Simulation summary

At the Meep, on r2SCAN level, Zr6RuSi2 in P-62m shows a wire-grid extinction ratio at 365 nm of 31.5 dB and a wire-grid transmittance at 365 nm of 66 %.

According to Boltzmann equation in PET-MAD, on a structure that the potential relaxed and DFT didn't, AuYO2 in R-3m, No. 166 (temperature: 300) has a mean lattice thermal conductivity at 300 K by the Boltzmann equation in a learned potential of 12.56 W/(m K), a lattice thermal conductivity in its best direction at 300 K by the Boltzmann equation in a learned potential of 14.48 W/(m K), a lattice thermal conductivity in its worst direction at 300 K by the Boltzmann equation in a learned potential of 11.60 W/(m K), a ratio of the best direction's lattice thermal conductivity to the worst's at 300 K by the Boltzmann equation in a learned potential of 1.25, a mean lattice thermal conductivity with one isotope of each element at 300 K by the Boltzmann equation in a learned potential of 12.56 W/(m K) and a mean width of the phonons, as a share of their frequency, at 300 K by the Boltzmann equation in a learned potential of 1.76 %.

According to r2SCAN, AlN (aluminium nitride) in I-43d, No. 220 has a formation energy of -1.2 eV/atom. When AlN (hexagonal, P63mc) is measured, the formation enthalpy is -318.6 kJ/mol.

At the r2SCAN level, Bi8SiF6 in I4mm, No. 107 shows a volume of 26 Å³/atom.

At the r2SCAN level, Ga4NaK3O8 in Pca2_1, No. 29 shows a formation energy of -2.0 eV/atom.

At the r2SCAN level, GaSiCN in Pmm2, No. 25 shows a volume of 11 Å³/atom.

At the r2SCAN+rVV10 level, VAgP2Se6 in P1, No. 1 shows a largest atomic moment of 1.84 μB and a magnetisation of 0.10 T. Experimentally, VAgP2Se6 (C2) has a saturation moment per atom of 0.15 μB (isothermal magnetization).

At the Boltzmann equation in r2SCAN+U, with Ga's mass set to 27 level, delafossite copper(I) gallium oxide in R-3m, No. 166 (temperature: 300, mass of: Ga, mass: 27.0) shows a mean lattice thermal conductivity at 300 K by the Boltzmann equation in r2SCAN+U, with one element's mass changed of 36.43 W/(m K), a lattice thermal conductivity in its best direction at 300 K by the Boltzmann equation in r2SCAN+U, with one element's mass changed of 45.78 W/(m K), a lattice thermal conductivity in its worst direction at 300 K by the Boltzmann equation in r2SCAN+U, with one element's mass changed of 31.76 W/(m K), a ratio of the best direction's lattice thermal conductivity to the worst's at 300 K by the Boltzmann equation in r2SCAN+U, with one element's mass changed of 1.44, a mean lattice thermal conductivity with one isotope of each element at 300 K by the Boltzmann equation in r2SCAN+U, with one element's mass changed of 37.08 W/(m K) and a mean width of the phonons, as a share of their frequency, at 300 K by the Boltzmann equation in r2SCAN+U, with one element's mass changed of 1.96 %.

According to HSE06, Hf2KCs3O6 in P6_3/mcm, No. 193 has a lattice thermal conductivity in its best direction at 300 K by the Boltzmann equation in HSE06 of 3.29 W/(m K).

According to r2SCAN, WHo6O12 in R-3, No. 148 has a shear modulus of 75 GPa and a Young's modulus of 195 GPa.

According to r2SCAN, SnAuLa in F-43m, No. 216 has a bulk modulus of 75 GPa.

At the r2SCAN+rVV10 level, the (100) surface of LiBiSe2 in I41/amd shows a surface energy of 0.3 J/m2.